DFT results

formula	symmetry	case	method	result	expt.
Al6LuY	#123	-	PET-OMAD-S (machine-learned potential)	min. optical phonon freq. at Γ (imag. as negative) 113.4 cm-1	-
Al4SSe4Te	#25	-	GW (G0W0 from r²SCAN)	theoretical VBM–CBM gap 3.86 eV	-
AlFe2Ir2SnTi2	#115	-3% strain applied along the [110] axis	AM05	density of states within about 0.2 eV of the Fermi energy 0.394 states/eV per atom; spin polarization near the Fermi level 45.65 %; maximum site-projected spin moment 0.573 Bohr magnetons	-
C7H7ClO4	#2	-	r²SCAN+D3(BJ)	min. optical phonon freq. at Γ (imag. as negative) 39.66 cm-1	-
CoH6LiNa2	#164	-	r2SCAN	min. optical phonon freq. at Γ (imag. as negative) 144.3 cm-1	-
Ga2MgO4	#62	-	SevenNet-0 (machine-learned potential)	min. optical phonon freq. at Γ (imag. as negative) 67.53 cm-1	-
MoWO5	C2/c	-	PBEsol	E_form -2.00 eV per atom	-
Ti2ZrPd4Ge2Si2	Immm	-	HSE06	atomic volume 15.5 Å³ per atom	-
HfPdAg	I4mm	+1% uniaxial strain along [110]	optPBE-vdW	atomic volume 18.1 Å³ per atom	-
Al5Rh2Ti	#8	-1.6% strain applied along the [001] axis	HSE03+SOC	density of states within about 0.2 eV of the Fermi energy 0.414 states/eV per atom	-
As2Se5Sn2	#164	P-3m1 ordering, 14% unlike pairs	MGGAC	theoretical VBM–CBM gap 0.00 eV	-
Pd2S2SeTe	#1	-	r2SCAN	length of lattice vector a 8.189 Å; b lattice parameter 8.192 Å; unit cell dimension c 10.03 Å; mass density 5.813 g/cc; mean distance to the closest neighbouring atom 2.334 Å; min. Te–1NN distance 2.431 Å	-
CaSnN2	P4/nmm	-	r2SCAN	median optical excitation energy 6.008 eV	-
Mg3ZnSe2Te2	R3m	-	HLE17	directional harmonic mean hole mass ⟨1/mh*⟩⁻¹ 0.501 m0	-
CrNbO6Sr2	#225	AFM, alternating (001) planes	HSE06	theoretical VBM–CBM gap 3.30 eV	CrNbO6Sr2 (Fm-3m): band gap 2.36 eV (diffuse reflectance)
Co4ReY	#216	-	MACE-MPA-0 (machine-learned potential)	min. optical phonon freq. at Γ (imag. as negative) -31.46 cm-1	-